When C$_{5}$H$_{3}$O$_{4}$ [P2$_{1}$/c, monoclinic] is calculated with DFT-r2SCAN, the net moment is 0.00 μB/atom.
We ran DFT-r2SCAN on InCl [Cm, monoclinic] and found that its volume is 30.4 Å³/atom. In the lab, InCl (P213) shows a volume of 29.56 Å³/atom (diffraction).
When AuRhHf$_{2}$ [P4/nmm, tetragonal] is calculated with DFT-r2SCAN, the density is 14.92 g/cm³, the energy above competing phases is 107 meV/atom, the cohesive energy is 6.06 eV/atom and the states at Fermi level is 0.44 per eV per atom.
When Ba$_{2}$PI [R$\bar{3}$m, rhombohedral] is calculated with r2SCAN+rVV10, the volume is 40.0 Å³/atom.
We ran DD-r2SCANH with spin-orbit coupling on CaSbO2I [P21/m] and found that its excess of the least direct gap over the band gap by DD-r2SCANH is 0.73 eV.
When Cu: the Cu(111) surface with 3 O and 3 H added, structure 4bb6c1 is calculated with PBEsol, the energy from the start is -3.82 eV.
We ran DFT-PBE on CaTiB4 [P6/mmm] and found that its net moment is 0.00 μB/atom.
When a (100) slab of ThP [Fm$\bar{3}$m, cubic] is calculated with r2SCAN+rVV10, the work function is 3.00 eV.